FeSi-type RuGe, Cl(Ge), 25% Cl doping by HLE17 (remark: doubtful: a missing or small moment may come from starting with too little spin, or none) => M_tot per cell 0.016 Bohr magnetons, maximum site-projected spin moment 0.017 Bohr magnetons
V2Mo3Cr4 (P-3m1), (10-10) surface, 7.3 Å film by DFT-PBEsol => calculated energy band gap 0.00 eV
Pt₄PdTe (No. 8) by DFT-PBEsol (remark: doubtful: the average over energy may be far from the value at the Fermi level itself, and can even change the other way) => density of electronic states g(E) within roughly 0.4 eV on either side of the Fermi level 0.742 states/eV per atom
Ir₂RuSi₂ (No. 164), Au(Ir), 1 out of 12 by r2SCAN+SOC (remark: doubtful: it includes the strain energy of another functional's geometry) => substitution energy E_sub 0.78 eV
ZnCd₃STe₃ (No. 38), neutral Zn(Cd) (next to 1 S and 3 Te), 32-atom cell, chemical potentials of the pure elements by DFT-HSE06 => formation energy -0.02 eV
MoW₂NbSe₈ (No. 8), neutral Nb(W) (site 2 of 2), 24-atom supercell by HSEsol => density of electronic states g(E) within roughly 0.4 eV on either side of the Fermi level 0.327 states/eV per atom
Cu₄Sr₂GeP₃ (No. 115), neutral V(P) (5-fold site), 40-atom cell, chemical potentials of the pure elements by r2SCAN+SOC (remark: doubtful: it includes the strain energy of another functional's geometry) => formation energy 2.73 eV
PbKF₂Br (No. 63), (100) surface plane, t_film = 8.9 Å by DFT-PBEsol => ionization potential (IP) 6.20 eV
Sr2ScSbO6 (P21/c), (010) surface, 11.4 Å film by r2SCAN+rVV10 => ionization potential (IP) 6.34 eV
TaTeSe₃ (No. 40) by MACE-MPA-0 (machine-learned potential) => cell volume per atom 24.9 A^3/atom
Co₂IrTi₃ (No. 123), neutral V(Ti) (8-fold site), 24-atom supercell by DFT-PBEsol (remark: doubtful: a label or description may not fit the structure that was computed) => M_tot per cell 3.085 Bohr magnetons
InBaP (No. 129), (110) surface plane, t_film = 9.6 Å by DFT-PBEsol => E_vac − E_F 3.62 eV
Ag₂LaLiP₂ (No. 164), (101̄0) surface plane, t_film = 3.7 Å by DFT-r2SCAN (remark: doubtful) => E_vac − E_F 3.88 eV
Pd₄Zr₃Ge₂Si₂ (No. 12), neutral V(Zr) (6-fold site), 33-atom cell, chemical potentials of the pure elements by mBEEF (remark: doubtful: it includes the strain energy of another functional's geometry) => formation energy 3.08 eV
Ni₂Pd₄Ge₂Si (No. 38), (010) surface plane, t_film = 5.4 Å by N12 (remark: doubtful: it includes the strain energy of another functional's geometry) => γ_surf 1.77 J m-2
SnTi₃ (No. 221), Si(Ti), 1 out of 24 by DFT-HSE06 => substitution energy E_sub -0.41 eV
Al₂WV₃C₂ (No. 156) by DFT-HSE06 => density of electronic states g(E) within roughly 0.4 eV on either side of the Fermi level 0.429 states/eV per atom
GaFe3N4 (P-43m) by AM05 (remark: doubtful: it includes the strain energy of another functional's geometry) => heat of formation -0.07 eV atom⁻¹
CrB-type GaSc, (100) surface plane, t_film = 7.9 Å by r2SCAN+SOC => γ_surf 1.64 J m-2
Sr2Sn3O8 (C2/m) by DFT-r2SCAN => average nearest-neighbor distance around Sr (CN = 6) 2.541 angstrom
Ni₅PdFe₄ (No. 47), (110) surface plane, t_film = 6.1 Å by HSE03 => calculated energy band gap 0.00 eV
RhTeBr (No. 156), isolated sheet, 3-layer by HSE06+D3(BJ) => calculated smallest valence-to-conduction band gap at the same k-point 1.395 eV
Al₃CuTi₄ (No. 160), (112̄0) surface plane, t_film = 4.3 Å by optB88-vdW => density of electronic states g(E) within roughly 0.2 eV on either side of the Fermi level 1.138 states/eV per atom
BiInTi₄N₂ (No. 187), (112̄0) surface plane, t_film = 4.8 Å by r2SCAN+SOC => density of electronic states g(E) within roughly 0.2 eV on either side of the Fermi level 0.610 states/eV per atom
SnMn₃ (No. 225) by DFT (LDA) (remark: not the ground state) => density of electronic states g(E) within roughly 0.4 eV on either side of the Fermi level 1.434 states/eV per atom, spin polarization near the Fermi level -34.01 %, maximum site-projected spin moment 3.091 Bohr magnetons [measured: SnMn3 (P63/mmc): ordered moment = 2.54 μB (single crystal, for Mn, single-crystal neutron diffraction at 300 K)]
Y2CoRh3B4C2 (C222) by SevenNet-0 (machine-learned potential) => heat of formation -0.59 eV atom⁻¹
InGa3Se4 (P2/m), sheet, 2 layers by HSE06+D3 => effective mass of electrons 0.16 m0
In₃NiRh₂Y₃ (No. 189), (101̄0) surface plane, t_film = 6.4 Å by DFT-PBEsol => density of electronic states g(E) within roughly 0.2 eV on either side of the Fermi level 0.649 states/eV per atom
InAlSe2 (I4/mcm), (100) surface, 4.1 Å film by DFT-PBEsol => ionization potential (IP) 5.33 eV
Sc10TaGe5 (C2/m), close pair by HISS => density of electronic states g(E) within roughly 0.4 eV on either side of the Fermi level 0.517 states/eV per atom
In₅CoSc (No. 123), neutral Sc(Co), 28-atom supercell by DFT-HSE06 => density of electronic states g(E) within roughly 0.4 eV on either side of the Fermi level 0.367 states/eV per atom
Pt5AgZn6 (Cmmm) by DFT-r2SCAN => heat of formation -0.53 eV atom⁻¹